Simulation summary

rVV10 run on ordered HfTaTe0.25Se0.75 (No. 107) (remark: doubtful) finished: C12 = 26.91 GPa
DFT-PBEsol run on TiAlCo2 (No. 123) finished: C12 = 102.4 GPa, C13 = 148.3 GPa, C33 = 271.4 GPa, C44 = 113.0 GPa, highest spin moment of any atom = 0.372 μ_B, isotropic Poisson ratio (VRH) = 0.291; vs experimental value: TiAlCo2 (Fm-3m): ordered moment 0.35 μB (for Co)
DFT-PBEsol run on MnPtPd2 (No. 123) finished: C12 = 157.3 GPa, C13 = 171.2 GPa, C33 = 279.4 GPa, C44 = 110.7 GPa, highest spin moment of any atom = 3.690 μ_B, orbital moment of the most magnetic element = 0.045 μ_B
DFT-PBEsol run on Co2MnGa (No. 123), initial structure: P4/mmm, variant 2 finished: C12 = 88.22 GPa, C13 = 183.3 GPa, C33 = 280.3 GPa, C44 = 155.3 GPa, highest spin moment of any atom = 2.788 μ_B, energy relative to the P4/mmm (form 1) phase = -23.11 meV atom⁻¹; vs experimental value: Co2MnGa (L21, Fm-3m): ordered moment 3 μB (for Mn)
DFT (r2SCAN) run on Heusler FeCo2Ga, at 6 GPa finished: C12 = 186.3 GPa, C44 = 168.5 GPa, highest spin moment of any atom = 2.891 μ_B, isotropic Poisson ratio (VRH) = 0.284, aggregate compressional wave velocity V_P = 6.521 km s⁻¹, isotropic aggregate V_S = 3.583 km s⁻¹
DFT-PBEsol run on Pd2NiIn (P4/mmm), on the lattice of Pd2AuIn finished: C12 = 71.75 GPa, C13 = 84.14 GPa, C33 = 133.5 GPa, C44 = 55.42 GPa, highest spin moment of any atom = 0.505 μ_B, isotropic Poisson ratio (VRH) = 0.319
BEEF-vdW run on gamma′-Ni3Al (No. 221) finished: C12 = 143.5 GPa, C44 = 125.8 GPa, highest spin moment of any atom = 0.259 μ_B, isotropic Poisson ratio (VRH) = 0.294, aggregate compressional wave velocity V_P = 6.197 km s⁻¹, isotropic aggregate V_S = 3.346 km s⁻¹; vs experimental value: C12 148 GPa (γ'), C44 125 GPa (L1_2, single crystal, 298 K), ordered moment 0.075 μB (cubic Cu3Au type (L1_2), for Ni, magnetisation), Poisson's ratio 0.308 (γ', polycrystalline average)
DFT (r2SCAN) run on La2FeTe (No. 166) finished: C12 = 28.64 GPa, C13 = 32.55 GPa, C33 = 75.34 GPa, C44 = 18.93 GPa, highest spin moment of any atom = 2.428 μ_B, isotropic Poisson ratio (VRH) = 0.352
DFT-PBEsol run on RbVS2 (No. 166) finished: C12 = 54.26 GPa, C13 = 37.34 GPa, C33 = 113.8 GPa, C44 = 37.83 GPa, highest spin moment of any atom = 1.867 μ_B, isotropic Poisson ratio (VRH) = 0.355
DFT-PBEsol run on MnSe (P63/mmc) (remark: not the ground state) finished: C12 = 32.16 GPa, C13 = 21.47 GPa, C33 = 76.88 GPa, C44 = 39.09 GPa, highest spin moment of any atom = 3.583 μ_B, isotropic Poisson ratio (VRH) = 0.208
DFT (r2SCAN) run on MnRhCoGe (No. 216) finished: C12 = 162.0 GPa, C44 = 108.7 GPa, highest spin moment of any atom = 3.610 μ_B, orbital moment of the most magnetic element = 0.017 μ_B, isotropic Poisson ratio (VRH) = 0.320, aggregate compressional wave velocity V_P = 5.690 km s⁻¹
DFT (r2SCAN) run on MnFeRhGe (No. 216) finished: C12 = 110.8 GPa, C44 = 116.0 GPa, highest spin moment of any atom = 3.370 μ_B, isotropic Poisson ratio (VRH) = 0.268, aggregate compressional wave velocity V_P = 5.026 km s⁻¹, isotropic aggregate V_S = 2.830 km s⁻¹
DFT-PBEsol run on VCo2Ge (No. 225) finished: C12 = 208.6 GPa, C44 = 128.6 GPa, highest spin moment of any atom = 1.018 μ_B, isotropic Poisson ratio (VRH) = 0.369
DFT-PBEsol run on ErNiSb (No. 216), keeping the ErNiBi lattice finished: C12 = 28.79 GPa, C44 = 34.90 GPa, highest spin moment of any atom = 2.634 μ_B, isotropic Poisson ratio (VRH) = 0.238, aggregate compressional wave velocity V_P = 3.753 km s⁻¹, isotropic aggregate V_S = 2.200 km s⁻¹
DFT-PBEsol run on Sc2CoGa (P4/mmm) finished: C12 = 68.50 GPa, C13 = 82.76 GPa, C33 = 121.4 GPa, C44 = 65.48 GPa, highest spin moment of any atom = 0.733 μ_B, isotropic Poisson ratio (VRH) = 0.289
DFT-PBEsol run on CoPtAs (No. 216) finished: C12 = 195.6 GPa, C44 = 47.97 GPa, highest spin moment of any atom = 0.213 μ_B, isotropic Poisson ratio (VRH) = 0.452, aggregate compressional wave velocity V_P = 4.260 km s⁻¹, isotropic aggregate V_S = 1.265 km s⁻¹
DFT-PBEsol run on L12-ordered CrPt3 finished: C12 = 206.2 GPa, C44 = 135.2 GPa, highest spin moment of any atom = 2.686 μ_B, isotropic Poisson ratio (VRH) = 0.312, aggregate compressional wave velocity V_P = 4.764 km s⁻¹, isotropic aggregate V_S = 2.491 km s⁻¹; vs experimental value: ordered moment 2.22 μB (for Cr, 300 K, ordered alloy)
DFT (r2SCAN) run on Cr2SnC (No. 160) finished: C12 = 68.77 GPa, C13 = 28.08 GPa, C33 = 203.5 GPa, C44 = 51.52 GPa, highest spin moment of any atom = 2.422 μ_B, isotropic Poisson ratio (VRH) = 0.218
DFT-PBEsol run on MnPdGa2 (P4/mmm) (remark: not the ground state) finished: C12 = 67.94 GPa, C13 = 133.3 GPa, C33 = 193.2 GPa, C44 = 71.37 GPa, highest spin moment of any atom = 2.208 μ_B, MAE (positive for easy axis) = 0.129 meV atom⁻¹
DFT (r2SCAN) run on TiFeRhGe (No. 216), keeping the MnFeRhGe lattice finished: C12 = 235.9 GPa, C44 = 116.2 GPa, highest spin moment of any atom = 1.297 μ_B, isotropic Poisson ratio (VRH) = 0.383, aggregate compressional wave velocity V_P = 6.079 km s⁻¹, isotropic aggregate V_S = 2.649 km s⁻¹
DFT (LDA) run on FeIr3 (No. 221), keeping the UIr3 lattice finished: C12 = 72.15 GPa, C44 = 110.5 GPa, highest spin moment of any atom = 3.020 μ_B, isotropic Poisson ratio (VRH) = 0.192, aggregate compressional wave velocity V_P = 3.896 km s⁻¹, isotropic aggregate V_S = 2.404 km s⁻¹
DFT (r2SCAN) run on NbCo2Pt (No. 123) finished: C12 = 185.4 GPa, C13 = 171.8 GPa, C33 = 348.8 GPa, C44 = 172.5 GPa, highest spin moment of any atom = 0.803 μ_B, isotropic Poisson ratio (VRH) = 0.261
DFT (r2SCAN) run on MgTaCo2 (No. 225), keeping the MgZrCo2 lattice finished: C12 = 80.32 GPa, C44 = 92.17 GPa, highest spin moment of any atom = 0.933 μ_B, isotropic Poisson ratio (VRH) = 0.233, aggregate compressional wave velocity V_P = 5.081 km s⁻¹, isotropic aggregate V_S = 3.000 km s⁻¹
DFT (LDA) run on FeNiCu2 (No. 119) finished: C12 = 184.7 GPa, C13 = 183.8 GPa, C33 = 267.5 GPa, C44 = 121.4 GPa, highest spin moment of any atom = 2.591 μ_B, MAE (positive for easy axis) = -0.044 meV atom⁻¹
DFT (r2SCAN) run on MgMnCuPt (No. 216) (remark: not the ground state) finished: C12 = 113.4 GPa, C44 = 83.25 GPa, highest spin moment of any atom = 4.130 μ_B, isotropic Poisson ratio (VRH) = 0.362
DFT (r2SCAN) run on VRuCoGa (No. 99) finished: C12 = 150.9 GPa, C13 = 160.1 GPa, C33 = 283.7 GPa, C44 = 109.5 GPa, highest spin moment of any atom = 1.145 μ_B, isotropic Poisson ratio (VRH) = 0.293
DFT (r2SCAN) run on Cr3Si (No. 225) (remark: doubtful) finished: C12 = 74.28 GPa, C44 = 107.9 GPa, highest spin moment of any atom = 2.087 μ_B, isotropic Poisson ratio (VRH) = 0.200, aggregate compressional wave velocity V_P = 6.156 km s⁻¹, isotropic aggregate V_S = 3.769 km s⁻¹; vs experimental value: Cr3Si (Pm-3n): Poisson's ratio 0.286
DFT-PBEsol run on TiF3 (Pm-3m) finished: C12 = 26.17 GPa, C44 = 20.28 GPa, highest spin moment of any atom = 0.913 μ_B, isotropic Poisson ratio (VRH) = 0.316, aggregate compressional wave velocity V_P = 7.733 km s⁻¹, isotropic aggregate V_S = 4.015 km s⁻¹
DFT (r2SCAN) run on MnFePd2 (I4/mmm) (remark: not the ground state) finished: C12 = 111.1 GPa, C13 = 141.2 GPa, C33 = 202.6 GPa, C44 = 76.35 GPa, highest spin moment of any atom = 4.192 μ_B, isotropic Poisson ratio (VRH) = 0.340
DFT-PBEsol run on Co3Ga (No. 225) finished: C12 = 196.8 GPa, C44 = 134.9 GPa, highest spin moment of any atom = 1.766 μ_B, isotropic Poisson ratio (VRH) = 0.354, aggregate compressional wave velocity V_P = 5.726 km s⁻¹, isotropic aggregate V_S = 2.723 km s⁻¹
DFT-PBEsol run on FeNbF6 (No. 225), moments aligned ferromagnetically finished: C12 = 37.20 GPa, C44 = 13.35 GPa, isotropic Poisson ratio (VRH) = 0.350, aggregate compressional wave velocity V_P = 5.945 km s⁻¹, isotropic aggregate V_S = 2.853 km s⁻¹, Debye temperature from elastic constants = 379.5 K
DFT-PBEsol run on MnCuGa2 (P4/mmm) finished: C12 = 58.08 GPa, C13 = 116.2 GPa, C33 = 171.6 GPa, C44 = 50.17 GPa, highest spin moment of any atom = 2.353 μ_B, MAE (positive for easy axis) = 0.080 meV atom⁻¹